First-principles data

HSE gives CdGeO3 perovskite a theoretical band gap of 2.89 eV.

SevenNet-l3i5 (machine-learned potential) gives FeAlSe3 in Cmc21 (remark: doubtful: it relaxed to a cell whose proportions differ from the given one's by over 8%) a shear modulus (Hill average) of 29.33 GPa, a Young's modulus (Hill average) of 69.56 GPa, a Poisson's ratio (Hill average) of 0.186, a longitudinal speed of sound in a polycrystal of 3.754 km/s, a transverse speed of sound in a polycrystal of 2.332 km/s and an elastic Debye temperature of 283.4 K.

r²SCAN+D3(BJ) gives the zirconium titanium tin sulfide ZrTiSnS6 in R-3 (R-3 ordering, 0% unlike pairs) an energy relative to the R3 order of -10.20 meV/atom.

GGA-PBEsol predicts that the titanium cobalt germanide TiCo4Ge3 in I4/mmm ((001) biaxial strain, ε = +1.2%) has a theoretical band gap of 0.00 eV.

GGA-PBEsol gives the lead zinc sulfide PbZnS2 in P3m1 (at a pressure of 2 GPa) an electron effective mass of 0.39 m_e.

HSE gives the zirconium niobium vanadium nitride ZrNb2VN4 in P2/m (AFM stacking of FM (010) layers) a theoretical band gap of 0.00 eV.

GGA-PBEsol predicts that the iron silicide Fe5Si in C2/m (in the ferromagnetic phase) has a formation energy of -0.20 eV/atom.

rigid-ion Morse (force field) predicts that cubic CaSiO3 perovskite in Pm-3m (-1.5% strain applied along the [001] axis) has a volume of 9.6 Å³/atom. In the lab, unstrained CaSiO3 (P-1) shows a volume of 13.26 Å³/atom (diffraction).

LDA gives intermetallic U2Rh2Sn in P4/mbm a magnetic moment of 0.40 μB/atom.

r²SCAN predicts that intermetallic NiCu9 in Cm (-1% strain applied along the [001] axis) has a volume of 11.3 Å³/atom.

HSE predicts that MnNiZn2 in I4/mmm (at 3 GPa) (remark: doubtful: it relaxed to a cell whose proportions differ from the given one's by over 8%) has a magnetic moment of 1.17 μB/atom.

r²SCAN+rVV10 predicts that MnZn4Cd2 in I4/mmm (remark: not the ground state) has a density of states within about 0.2 eV of the Fermi level of 0.477 states/eV per atom, a spin polarisation near the Fermi level of -30.84 % and a largest spin moment on one atom of 3.611 μB.

r²SCAN+D3(BJ) predicts that the niobium iodide NbI5 in P-1 (at a pressure of 6 GPa) has a theoretical band gap of 0.35 eV. In experiments on NbI5 (phase not stated) at ambient pressure, the band gap is 1.0 eV.

GGA-PBE gives the strontium cobalt germanide Sr2CoGe6 in C2/m a magnetic moment of 0.00 μB/atom.

LDA gives the calcium vanadium oxide CaV2O6 in C2/m (-1.5% strain applied along the [010] axis) a hole mass (harmonic mean over directions) of 3.394 m_e.

r²SCAN predicts that intermetallic Mn4Co3Ni in Amm2 (remark: doubtful: a missing or small moment may come from starting with too little spin, or none) has a bulk modulus of 297 GPa.

HSE03 predicts that the calcium ruthenium iridium oxide Ca2RuIrO6 in C2/m (remark: doubtful) has a magnetic moment of 0.10 μB/atom.

r²SCAN predicts that the yttrium manganese nickel silicide Y2Mn3NiSi4 in P-4m2 has a magnetic moment of 0.83 μB/atom.

HSEsol predicts that the tantalum palladium telluride TaPdTe4 in Cm ((100) biaxial strain, ε = +1%) has a theoretical band gap of 0.00 eV.

r²SCAN predicts that AgAlSe2 in Pna21 (on the lattice of AgAlS2) (remark: doubtful: a control may not isolate what it is meant to, or may not be quite as described) has an electron effective mass of 0.23 m_e.

RPA@r²SCAN predicts that BaSrSbBr in R3m has a formation energy of -1.74 eV/atom.

HSE gives BaIn2SnO6 in R-3 (on the lattice of SrIn2SnO6) a theoretical smallest direct gap of 4.264 eV.

MVS predicts that C20H17ClN2O4 in P1 (at 4.5 GPa) has a theoretical smallest direct gap of 3.361 eV.

r²SCAN gives the titanium niobium silicide Ti3NbSi2 in Cmmm a volume of 15.7 Å³/atom.